Simulation summary

Crystal  Space group  System  Method  Remark  Result  observed
Sb2SeTe2  -  isolated sheet, uniaxial Δa/a0 = +1.5%, with a the shortest lattice vector  PBEsol  doubtful  mh* (harmonic average over directions) 0.727 m_e  -
strontium peroxide  I4/mmm, no. 139  -  PBEsol  -  volume per atom 14 Å3/atom  volume 13.76 Å³/atom (diffraction)
ZnCaPI  R3m, no. 160  -  PET-MAD-S 1.6+D3(BJ) (machine-learned potential)  doubtful: it relaxed to a cell whose proportions differ from the given one's by over 8%  bulk modulus 34 GPa  -
PtCrTe4  P2/m, no. 10  -  rev-vdW-DF2  -  formation energy -0.2 eV atom⁻¹  -
L12 Ni3Mn  Pm-3m, no. 221  (111) biaxial strain, ε = -0.5%  r²SCAN  doubtful: it includes the strain energy of another functional's geometry  total energy per atom referenced to zero strain 4.858 meV atom⁻¹  -
yttrium disilicide  P6/mmm, no. 191  keeping the YGa2 lattice  revTPSS  -  density of states N(E) averaged over approximately EF ± 0.2 eV 0.597 states/eV per atom; average band velocity magnitude at EF 6.920 10⁵ m/s  -
CuCo  P-6m2, no. 187  -  LDA  -  magnetic moment 0.7 μ_B/atom  -
γ-dicalcium silicate  -  -  LDA  -  calculated band gap Eg 4.1 eV  -
SnPb6AlZr10  P-31m, no. 162  +2.25% strain applied along the [11-20] axis  r²SCAN  -  lattice parameter c 5.958 Å; crystallographic density Dx 9.252 g cm⁻³; mean NN distance 2.935 Å; shortest bond length from Pb to its first coordination sphere 3.033 Å; largest Pb–ligand distance in the first coordination shell 3.829 Å; mean ε_trans -0.519 %  -
Al2PtCo  P4/mmm, no. 123  (001) biaxial strain, ε = -1%  PBE  -  volume per atom 13 Å3/atom  -
GaMo6As  Pm-3, no. 200  (001) biaxial strain, ε = +1%  PET-MAD-S 1.6 (machine-learned potential)  -  volume per atom 15 Å3/atom  -
ordered Sn0.75Si0.25C  P-43m, no. 215  (001) biaxial strain, ε = +0.5%  PBEsol  -  volume per atom 14 Å3/atom  -
GaAuSeTe  P4/mmm, no. 123  -  optB86b-vdW  doubtful  density of states N(E) averaged over approximately EF ± 0.2 eV 0.641 states/eV per atom  -
Al2GaBAs4  Cm, no. 8  -  SevenNet-l3i5 (machine-learned potential)  -  lowest zone-center optical phonon frequency (negative if imaginary) 71.83 cm⁻¹  -
Hf3Zn  Pmm2  -  PBEsol  -  bulk modulus 107 GPa  -
AuSe3  P4/mmm, no. 123  -  PBE+D4  -  formation energy 0.1 eV atom⁻¹  -
PdTa2S5Se  -  sheet, +1% uniaxial strain along a shortest lattice vector  PW91  doubtful  vacuum work function 5.6 eV  -
Ag2MgSiTe4  Fmm2, no. 42  -  PBEsol  -  crystallographic density Dx 5.307 g cm⁻³; mean NN distance 2.625 Å  -
tin monoxide  Fm-3m, no. 225  -  SevenNet-0 (machine-learned potential)  -  volume per atom 17 Å3/atom  SnO (P4/nmm): volume 17.46 Å³/atom (diffraction)
germanium selenide  -  isolated sheet, in-plane εxx = εyy = +3%  r²SCAN  -  conduction band minimum below the vacuum level 3.6 eV  -
fluorite-type ruthenium(IV) oxide  -  -  PBEsol  -  formation energy -1.0 eV atom⁻¹  RuO2 (tetragonal, P42/mnm): formation enthalpy -305 kJ/mol (298 K)
Al4TeSeS2  -  sheet  HSE06@PBE  doubtful  VBM depth below vacuum 5.8 eV  -
ordered ZnTe0.25Se0.75  P-43m, no. 215  -  PBEsol+D3  without LO-TO splitting  maximum zone-center phonon frequency (no LO-TO splitting) 233 cm⁻¹  -
BST50  P4/mmm, no. 123  shear strain of +3% between the [110] and [001] directions  r²SCAN  doubtful  mh* (harmonic average over directions) 1.215 m_e  -
MoSSe  P-6m2, no. 187  (0001) biaxial strain, ε = -1.6%  PBE+D3(BJ)  -  εzz (z normal to the (0001) plane) 0.593 %  -
AgIn2Sn2  Fmm2  -  TPSS  -  density of states N(E) averaged over approximately EF ± 0.2 eV 0.468 states/eV per atom  -
magnesium tin nitride  P3m1, no. 156  -  PBEsol+D3(BJ)  -  formation energy -0.5 eV atom⁻¹  -
Ni2Fe3  C2/m, no. 12  -  SevenNet-0 (machine-learned potential)  -  lowest zone-center optical phonon frequency (negative if imaginary) 83.06 cm⁻¹  -
MnNbN  I41md, no. 109  (001) biaxial strain, ε = -1%  PBEsol  -  density of states N(E) averaged over approximately EF ± 0.2 eV 0.565 states/eV per atom; largest atomic spin magnetic moment 2.023 μ_B; total energy per atom referenced to zero strain 3.472 meV atom⁻¹; average in-plane normal stress (+ tensile, − compressive) -4.872 GPa  -
Ca2Mg4AsBi3  Cm, no. 8  -  SCAN  -  electron band mass 0.07 m_e  -
ordered In0.75Ga0.25  Fm-3m, no. 225  -  LDA  doubtful: the k-mesh, or the interpolation on it, may be too coarse  density of states N(E) averaged over approximately EF ± 0.2 eV 0.465 states/eV per atom; average band velocity magnitude at EF 9.354 10⁵ m/s  -
VTiSi2  Cmmm, no. 65  -  PBE  -  lattice parameter a 3.473 Å; b-axis lattice constant 4.263 Å; lattice parameter c 7.461 Å; crystallographic density Dx 4.659 g cm⁻³; mean NN distance 2.523 Å  -